DFT results

## HfSi4Ti3 (Pm, no. 6), Pm ordering, 30% unlike pairs
r2SCAN+rVV10 results
electronic DOS in a window of about ±0.4 eV centered on the Fermi energy: 0.337 states/eV per atom

## AlBNP (P-6m2, no. 187), (0001)-plane biaxial strain: -2.4%, cell clamped out of plane
PBE+D3(BJ) results
remark: doubtful
average high-frequency dielectric constant: 11.71

## GaInN2 (P-4m2, no. 115)
PBEsol results
mass per unit volume: 6.627 g/cm^3
mean NN distance: 2.014 Å
a-axis length: 3.337 Å
lattice constant c: 4.784 Å
average N-site bond length (4 nearest neighbors): 2.056 Å

## SSn2Te (P4/mmm, no. 123)
PBE results
mass per unit volume: 5.620 g/cm^3
mean NN distance: 3.084 Å
a-axis length: 4.361 Å
lattice constant c: 6.170 Å
average Sn-site bond length (6 nearest neighbors): 3.084 Å

## WMoO6 (Cmm2), -3% uniaxial strain along [001]
HSE06@PBE results
theoretical band-gap energy: 3.17 eV

## 3C-CSi (F-43m, no. 216)
MACE-MPA-0 (machine-learned potential) results
formation energy from the elements: -0.28 eV per atom
experimental value: formation enthalpy -62.7 kJ/mol (3C, 298 K)

## AlB5P6 (Cm, no. 8)
GFN1-xTB (tight binding) results
remark: without LO-TO splitting
maximum zone-center phonon frequency (no LO-TO splitting): 735 cm⁻¹

## KLiNb2O6 (R32, no. 155), under 4 GPa pressure
HSE06@PBE results
theoretical direct gap E_g,dir: 3.924 eV

## CoNiO4, sheet, -1% uniaxial strain along a shortest lattice vector
WC results
electronic DOS in a window of about ±0.2 eV centered on the Fermi energy: 0.447 states/eV per atom
electron spin polarization in an energy window around E_F: -92.97 %
maximum spin magnetic moment on a single atom: 0.753 μ_B
E_strain: 0.924 meV atom⁻¹
uniaxial membrane stress (negative in compression): -1.286 N/m

## AlGaInP3 (P3m1, no. 156)
PW91 results
volume: 22.7 A^3/atom

## AgAl6Ni (P-6m2, no. 187)
PBE results
a-axis length: 4.347 Å
lattice constant c: 8.108 Å
mass per unit volume: 4.110 g/cm^3
mean NN distance: 2.544 Å

## Mo3ReS7Se (P3m1, no. 156), (0001) in-plane biaxial strain of -1%
PBE+D3(BJ) results
a-axis length: 3.137 Å
lattice constant c: 24.20 Å
mass per unit volume: 6.260 g/cm^3
mean NN distance: 2.405 Å
smallest first-neighbour distance of rhenium: 2.395 Å
distance from Re to its farthest first-shell neighbor: 2.397 Å

## MnS (P63/mmc, no. 194), uniaxial strain ε = -3.6% along [0001]
PBEsol results
net magnetic moment μ: 0.00 μ_B/atom

## Ca3WO6 (P21/c), +0.8% biaxial strain in the (001) plane
HSE06@PBE results
theoretical direct gap E_g,dir: 5.095 eV

## La2Na2O10Si3 (I4/mmm, no. 139), (001) in-plane biaxial strain of -0.8%
r²SCAN results
volume: 10.7 A^3/atom

## AlSb, (001) in-plane biaxial strain of +2%
r²SCAN results
frequency of the lowest Γ-point optical mode (negative values denote imaginary frequencies): 305.9 cm⁻¹

## hexagonal La2O3 (P-3m1, no. 164)
PBE results
volume: 16.6 A^3/atom
experimental value: La2O3 (Ia-3): volume 18.62 Å³/atom (diffraction)

## Ba2BiTaO6 (P4/mmm), on the lattice of Sr2BiTaO6
r²SCAN results
remark: doubtful
electronic DOS in a window of about ±0.2 eV centered on the Fermi energy: 0.099 states/eV per atom

## AgClH2O (Cmcm, no. 63)
PBEsol results
volume: 13.2 A^3/atom

## S3Y2, nanosheet
PBE results
in-plane ⟨Y_2D⟩: 77.84 N/m

## Mg6SSeTe4 (P3, no. 143)
r²SCAN results
volume: 30.3 A^3/atom

## Mo4SSe (P-3m1, no. 164)
r2SCAN+rVV10 results
remark: doubtful: it includes the strain energy of another functional's geometry
formation energy from the elements: 0.10 eV per atom

## GeO4Sn (F-43m, no. 216)
SevenNet-l3i5+D3(BJ) (machine-learned potential) results
formation energy from the elements: -1.34 eV per atom

## CrSe4W (P-6m2, no. 187)
rev-vdW-DF2 results
m_e*: 1.42 m_e

## S3Se2Zn5 (Cm, no. 8), uniaxial strain ε = +1% along [001]
r²SCAN results
directionally averaged hole effective mass (harmonic mean): 0.358 m_e
E_strain: 0.696 meV atom⁻¹
uniaxial normal stress (compression negative): 1.151 GPa

## C2Ge2PbSi3 (Cmm2, no. 35)
r²SCAN results
mass per unit volume: 5.673 g/cm^3
mean NN distance: 2.105 Å
a-axis length: 6.345 Å
length of lattice vector b: 7.910 Å
lattice constant c: 5.374 Å
average Pb-site bond length (4 nearest neighbors): 2.595 Å

## SiS2-type BeBr2
r2SCAN+D3(BJ) results
theoretical direct gap E_g,dir: 6.124 eV

## Cd4CoMn7O16 (P-4m2, no. 115)
PBE+U results
formation energy from the elements: -1.65 eV per atom

## AgNi2Sn (Pmm2, no. 25), with the lattice vectors of AgCu2Sn
PBEsol results
remark: doubtful
electronic DOS in a window of about ±0.2 eV centered on the Fermi energy: 0.691 states/eV per atom

## Zn3SSeTe (P3m1)
PBEsol results
volume: 18.9 A^3/atom

## Cl6K2Sn (P21/c, no. 14)
r²SCAN results
a-axis length: 7.059 Å
length of lattice vector b: 7.229 Å
lattice constant c: 12.18 Å
mass per unit volume: 2.668 g/cm^3
mean NN distance: 2.613 Å
lattice parameter β (conventional cell): 124.9 degrees
experimental value: a = 6.983, b = 7.012 Å (40 K, neutron powder diffraction, on the paper's own axes); Cl6K2Sn (cubic, Fm-3m): density 2.71 g/cm³

## L21 AlNbRu2, under 1.5 GPa pressure
PET-OMat-S (machine-learned potential) results
volume: 14.8 A^3/atom
experimental value: AlNbRu2 (Fm-3m) at ambient pressure: volume 14.43 Å³/atom (diffraction)